With PET-OMat-S+D3(BJ) (machine-learned potential), we obtain for cadmium(II) chloride (R-3m, No. 166) (under biaxial strain of +4.5% in the (0001) plane) an average volume per atom of 26.3 Å³ per atom. Measurements on unstrained CdCl2 (R-3m) find a volume of 24.94 Å³/atom (diffraction).
With r²SCAN, we obtain for CsCl-type DyAl an average volume per atom of 23.4 Å³ per atom.
With PBEsol, we obtain for CoGa3 (P42/mnm, No. 136) ([001] axis strained uniaxially by -0.5%) an average volume per atom of 15.1 Å³ per atom. Experimentally, unstrained CoGa3 (P42/mnm) has a volume of 15.64 Å³/atom (diffraction).
With PBEsol, we obtain for Cd3Se2Te (I4/mmm, No. 139) (remark: without LO-TO splitting) a top zone-centre optical mode of 145 cm⁻¹.
With MACE-MPA-0 (machine-learned potential), we obtain for Ca3Zn2O5 (R-3m, No. 166) (remark: without LO-TO splitting) a top zone-centre optical mode of 528 cm⁻¹.
Calculations on half-Heusler lanthanum platinum bismuthide (F-43m, No. 216) with LDA yield a ρ_calc of 11.41 g/cm3, a ⟨dNN⟩ of 2.950 Å, an a-axis lattice constant of 6.812 Å and a ⟨dNN⟩ (La site, 4-fold coordination) of 2.950 Å. In the lab, it shows a = 6.83 Å.
Calculations on hexagonal chromium disilicide ([0001] axis strained uniaxially by -2.4%) with r²SCAN yield an a-axis lattice constant of 4.390 Å, a c of 6.165 Å, a ρ_calc of 5.236 g/cm3, a ⟨dNN⟩ of 2.414 Å, a minimum first-shell distance around Si of 2.413 Å and a maximum first-shell Si–neighbour separation r_max of 2.537 Å. Measurements on unstrained CrSi2 (hexagonal, P6222) find a = 4.428, c = 6.363 Å and a density of 4980 kg/m³.
Calculations on RbKLa2Te4 (C2/m, No. 12) ([001] axis strained uniaxially by +1.5%) with PBE yield a maximum first-shell K–neighbour separation r_max of 3.667 Å and an average transverse strain of -0.418 %.
With MACE-MPA-0+D3(BJ) (machine-learned potential), we obtain for ZrPtS4 (P2/m) (+2.4% uniaxial strain along [010], other dimensions held) a strain energy of 5.636 meV per atom and a tension-positive uniaxial stress of 3.674 GPa.
Calculations on Pt2Ni2GeSi3 (Pm) (-0.8% biaxial strain in the (001) plane) with PET-OMat-S (machine-learned potential) yield a strain energy of 1.306 meV per atom and an avg. in-plane stress (+ = tension) of -1.849 GPa.
With PBE, we obtain for Co3PtPdNi (Pmm2, No. 25) a ρ_calc of 11.77 g/cm3, a ⟨dNN⟩ of 2.502 Å, an a-axis lattice constant of 2.631 Å, a lattice constant b of 3.677 Å, a c of 7.828 Å and a ⟨dNN⟩ (Co site, 12-fold coordination) of 2.614 Å.
Calculations on HfZr3O8 (Amm2, No. 38) (under biaxial strain of +1% in the (010) plane) with PBE yield a hole conductivity effective mass (directional harmonic mean) of 1.226 m_e.
With r²SCAN, we obtain for zinc-blende InAs (F-43m) (-1% uniaxial strain along [111]) an average volume per atom of 28.3 Å³ per atom. When unstrained InAs (F-43m) is measured, the volume is 27.79 Å³/atom (diffraction).
With PBEsol, we obtain for PtCuAl2 (P4/mmm, No. 123) a ρ_calc of 9.485 g/cm3, a ⟨dNN⟩ of 2.620 Å, an a-axis lattice constant of 4.079 Å, a c of 3.289 Å and a ⟨dNN⟩ (Pt site, 8-fold coordination) of 2.620 Å.
With PET-OMat-S (machine-learned potential), we obtain for ZrTa2W2Cr (C2/m, No. 12) a Hill-averaged shear modulus GH of 71.52 GPa and a modulus of elasticity (Hill average) of 192.5 GPa.
With PBE+D3, we obtain for a freestanding sheet of SnSSe (remark: doubtful) an electron affinity χ of 5.17 eV.
With r2SCAN+D3(BJ), we obtain for AlB3N4 (Imm2, No. 44) (pressurized to 6 GPa) a maximum first-shell Al–neighbour separation r_max of 1.683 Å and a relative volume change of -10.93 %.
Calculations on tungsten mononitride (C2/m, No. 12) with PBE yield a ρ_calc of 13.78 g/cm3, a ⟨dNN⟩ of 2.072 Å, an a-axis lattice constant of 4.039 Å, a lattice constant b of 3.938 Å, a c of 6.123 Å and a conventional unit cell angle β of 101.8 degrees. Experimentally, WN (phase not stated) has a density of 15940 kg/m³.
With PBEsol, we obtain for GeZr3O8 (P-4m2, No. 115) a ΔHf of -2.96 eV atom⁻¹.
Calculations on SnGe7 (Amm2, No. 38) with r²SCAN yield an average volume per atom of 24.4 Å³ per atom.
Calculations on hexagonal-diamond germanium (pressurized to 1.5 GPa) with r²SCAN yield a minimum optical phonon frequency ω_min at the Γ point (imaginary modes negative) of 53.84 cm⁻¹.
Calculations on ScIn2BN4 (P3m1, No. 156) with r²SCAN yield a ΔHf of -0.39 eV atom⁻¹.
Calculations on FeCoNi (P3m1, No. 156) ([0001] axis strained by +3%, remaining dimensions unchanged) with PBE yield a net spin moment of 1.60 Bohr magnetons per atom. In the lab, unstrained Fe0.333Co0.333Ni0.333 (alloy, Fm-3m) shows a saturation moment per atom of 1.702 μB (5 K, SQUID magnetometry).
With LDA, we obtain for C7Sn (Cm, No. 8) an average volume per atom of 10.1 Å³ per atom.
Calculations on BST50 (R3m, No. 160) (under biaxial strain of -2% in the (0001) plane) with PBEsol yield an a-axis lattice constant of 5.473 Å, a c of 13.85 Å, a ρ_calc of 5.780 g/cm3, a ⟨dNN⟩ of 2.069 Å, a minimum first-shell distance around Ti of 1.904 Å and a maximum first-shell Ti–neighbour separation r_max of 2.012 Å.
With PBE, we obtain for Hg3S2Te (I-4m2) (on the lattice of Cd3S2Te) a ⟨dNN⟩ of 2.633 Å and a ⟨dNN⟩ (Hg site, 4-fold coordination) of 2.669 Å.
With PBEsol, we obtain for lanthanum scandate (P3m1, No. 156) (pressurized to 2 GPa) an average volume per atom of 13.4 Å³ per atom. In experiments on LaScO3 (Pnma) at ambient pressure, the volume is 13.31 Å³/atom (diffraction).
With r²SCAN, we obtain for K2MnS2 (Ibam, No. 72) (remark: not the ground state) an average volume per atom of 27.3 Å³ per atom. Experiment gives it a volume of 27.06 Å³/atom (diffraction).
With EAM (force field), we obtain for PtCoFe6 (R-3m, No. 166) (remark: without LO-TO splitting) a top zone-centre optical mode of 291 cm⁻¹.
With PBEsol, we obtain for a freestanding sheet of CdBi2Te4 (in the unit cell of MnBi2Te4) an ionisation energy of 5.06 eV.
With PBE, we obtain for MnP-type iron arsenide (strained +3.6% in shear between [001] and [100]) a maximum site-projected spin moment of 1.152 Bohr magnetons, a strain energy of 5.760 meV per atom and a τ of 3.774 GPa. Measurements on unstrained FeAs (MnP type, Pnma) find an ordered moment of 0.5 μB (for Fe, double-helical magnetic order).
With PBE, we obtain for W3Ag (P2/m, No. 10) a ΔHf of 0.47 eV atom⁻¹.